With DFT (PBE), we obtain for HgZnSe2 [P3m1] a V/N of 27.0 Å³/atom.
With SCAN, we obtain for Ni3In3Sn2 [Pm] a near-Fermi-level density of states (DOS, window half-width ≈ 0.2 eV) of 0.412 states/eV per atom.
Calculations on CuPt-ordered GaP0.5As0.5 [R3m] with DFT (PBE) yield a ΔHf of -0.38 eV per atom.
Calculations on PdNi2 [C2/c] (+0.8% biaxial strain in the (010) plane) with EAM (force field) yield an E_strained − E_unstrained of 1.229 meV/atom and an average in-plane normal stress (+ tensile, − compressive) of 1.950 GPa.
With GFN1-xTB (tight binding), we obtain for ordered Ga0.5Al0.5P [R3m] (+1.2% shear strain between [0001] and [1-100]) a lowest zone-center optical phonon frequency (negative if imaginary) of 65.98 cm^-1.
Calculations on tungsten tetraboride [Immm] with r2SCAN meta-GGA yield a lowest zone-center optical phonon frequency (negative if imaginary) of 299.1 cm^-1.
With revPBE, we obtain for cuprite (dicopper oxide) a calculated VBM–CBM gap of 0.47 eV. In experiments on Cu2O (Pn-3m), the band gap is 2.0 eV (0 K).
Calculations on HfV2Si3 [Cmmm] with LAK (remark: doubtful: it includes the strain energy of another functional's geometry) yield a ΔHf of -0.20 eV per atom.
Calculations on cubic perovskite caesium cadmium chloride with HSE06@PBE yield a calculated smallest valence-to-conduction band gap at the same k-point of 3.735 eV. Measurements on CsCdCl3 (P63/mmc) find an optical gap of 4.75 eV (optical absorption).
Calculations on zinc-blende FeN [F-43m] (+1.6% uniaxial strain along [110]) with DFT (PBEsol) yield a near-Fermi-level density of states (DOS, window half-width ≈ 0.2 eV) of 0.652 states/eV per atom, an average band velocity magnitude at EF of 3.660 10⁵ m/s, an E_strained − E_unstrained of 1.803 meV/atom and a uniaxial stress (tension positive) of 3.829 GPa.
With DFT (PBEsol), we obtain for SmLaRh2Pt2 [Imm2] (+3% biaxial strain in the (001) plane, other dimensions held) a near-Fermi-level density of states (DOS, window half-width ≈ 0.2 eV) of 2.154 states/eV per atom, a spin polarisation of the electronic states near the Fermi level of 74.30 %, a maximum spin magnetic moment on a single atom of 5.411 μB, an E_strained − E_unstrained of 32.39 meV/atom and an average in-plane normal stress (+ tensile, − compressive) of 8.789 GPa.
Calculations on In3GaTe2Se2 [P3m1] (-0.8% biaxial strain in the (0001) plane) with PBE+D3(BJ) yield an a-axis length of 4.087 Å, a c of 16.82 Å, a theoretical density of 5.646 g/cm^3, an avg. NN distance rNN of 2.704 Å, a minimum first-shell coordination distance d_min of In of 2.635 Å and a longest In–neighbour distance in the first coordination sphere of 2.811 Å.
Calculations on KGeAsCl2 [P-6m2] (at 4.5 GPa) with DFT-LDA yield a V/N of 24.2 Å³/atom.
Calculations on zirconium monosilicide [Fm-3m] (on the lattice of ZrAs) with PW91 yield a C44 of 24.14 GPa.
Calculations on MgFeO2 [Pmmm] (+1% biaxial strain in the (001) plane, other dimensions held) with MACE-MPA-0 (machine-learned potential) (remark: doubtful) yield an E_strained − E_unstrained of 1.922 meV/atom and an average in-plane normal stress (+ tensile, − compressive) of 2.858 GPa.
Calculations on LaBi2AlO6 [R3] with PW91 yield a calculated smallest valence-to-conduction band gap at the same k-point of 2.751 eV.